DFT results

formula & symmetry & case & functional & remark & result & experiment \\
\hline
Ba2CuNiO4 & C2/m & -1% biaxial strain in the (001) plane & r2SCAN & - & net magnetic moment μ 0.12 μB/atom & - \\
Sr2AsI & R-3m & uniaxial strain ∥ [1-100]: +1.5% & HSE06 & - & cell volume per atom 36.6 Å³/atom & - \\
Cu3Au-type Pt3In & - & - & r²SCAN+SOC & - & cell volume per atom 16.2 Å³/atom & volume = 15.86 Å³/atom (diffraction) \\
La3CuGe3 & Imm2 & (001) in-plane biaxial strain of -2% & MACE-MPA-0 (machine-learned potential) & without LO-TO splitting & highest phonon wavenumber at q = 0 (without LO–TO splitting) 213 cm-1 & - \\